Computed values

Within GGA-PBEsol, P at the Se position (PSe) in SeY in #139 (under -2.4% of biaxial strain in the (001) plane, 1 in 16) is found to have a substitutional energy of -0.22 eV.

Measurements on GeSe (orthorhombic layered, Pnma) find an ionisation energy of 5.48 eV (XPS). Within rev-vdW-DF2, a sheet of α-GeSe in Pnma (1 layer) is found to have an ionization potential of 4.68 eV.

CdHg3Te6Zn2 in #8 was studied in MACE-MPA-0 (machine-learned potential), where its transverse acoustic velocity vT in polycrystalline form equals 1.517 km s⁻¹ and its θD from elastic constants equals 155.6 K.

the ε-Ag3Sn (100) surface in #59 (9.8 Å film) was studied in RPBE (remark: doubtful: it includes the strain energy of another functional's geometry), where its surface formation energy equals 0.40 J/m2.